{"formula": "ScInTiZnN", "sg": "Pmmm", "xc": "BEEF-vdW", "average volume per atom [Å³/atom]": 17.0}
{"formula": "Nb2AgF12 (niobium silver fluoride)", "case": "2D slab", "xc": "r2SCAN+D3(BJ)-ATM", "work function φ [eV]": 8.64}
{"formula": "Sn4PSe3", "sg": "I4/mmm", "case": "(100) surface, 5.8 Å film", "xc": "HISS", "remark": "doubtful", "density of electronic states g(E) within roughly 0.2 eV on either side of the Fermi level [states/eV per atom]": 0.301}
{"formula": "KNaTeBr6", "sg": "P312", "case": "neutral K interstitial, 27-atom cell", "xc": "TASK", "M_tot per cell [μ_B]": 1, "largest on-site spin moment [μ_B]": 0.135}
{"formula": "MgB2S4", "sg": "I4/m", "case": "(101) surface, 12.3 Å film", "xc": "PBEsol+D3(BJ)", "VBM depth below vacuum [eV]": 6.09}
{"formula": "Zn2Ti3O8", "sg": "C2/m", "case": "Cd substituting for Zn, 1 in 4", "xc": "evGW0@PBEsol", "calculated widest gap in the density of states around EF [eV]": 4.920, "calculated ε(lowest unoccupied) − ε(highest occupied) [eV]": 4.920}
{"formula": "Y-Fe-Ga compound YFe6Ga6", "sg": "Immm", "xc": "GGA-PBEsol", "density of electronic states g(E) within roughly 0.4 eV on either side of the Fermi level [states/eV per atom]": 0.581, "degree of spin polarisation around EF [%]": -26.67, "largest on-site spin moment [μ_B]": 1.897, "observed": "YFe6Ga6 (alloy, I4/mmm): ordered moment 1.68 μB (for Fe, 15 K, neutron powder diffraction)"}
{"formula": "Ta-Co-Ag compound TaCo4Ag", "sg": "F-43m", "case": "neutral silver-on-tantalum antisite, 24-atom cell", "xc": "r²SCAN", "density of electronic states g(E) within roughly 0.4 eV on either side of the Fermi level [states/eV per atom]": 0.860, "degree of spin polarisation around EF [%]": -50.65, "M_tot per cell [μ_B]": 25.68, "largest on-site spin moment [μ_B]": 1.849}
{"formula": "Mg-Y-Au compound MgYAu2", "sg": "Fm-3m", "case": "nickel replacing gold, 1 in 16", "xc": "r²SCAN", "a-axis lattice constant [Å]": 6.873, "doped-site bond distance d_avg, averaged over the 8 nearest neighbours [Å]": 2.923, "ΔV_atom/V_atom [%]": -0.977}
{"formula": "ordered HfS0.6Se1.4", "sg": "P3m1", "case": "iodine replacing sulfur (site 1 of 3), 1 in 9", "xc": "rev-vdW-DF2", "remark": "doubtful", "M_tot per cell [μ_B]": 0.439, "largest on-site spin moment [μ_B]": 0.082}
{"formula": "Ba4Rh2AgAuN2", "sg": "I4/mmm", "xc": "optB88-vdW", "density of electronic states g(E) within roughly 0.4 eV on either side of the Fermi level [states/eV per atom]": 0.427, "polycrystalline shear modulus in the Voigt-Reuss-Hill approximation [GPa]": 29.85, "Hill Young's modulus EH [GPa]": 77.04, "polycrystalline Poisson's ratio ν (Hill average)": 0.290, "polycrystalline P-wave velocity [km/s]": 3.807, "polycrystalline shear wave velocity [km/s]": 2.069}
{"formula": "SrCa2Te3 (strontium calcium telluride)", "sg": "Immm", "xc": "HSE", "a-axis lattice constant [Å]": 4.581, "unit-cell edge length b [Å]": 6.503, "lattice parameter c [Å]": 13.76, "density ρ [g/cm³]": 4.462, "average nearest-neighbor distance [Å]": 3.202, "shortest interatomic distance d_min [Å]": 3.181}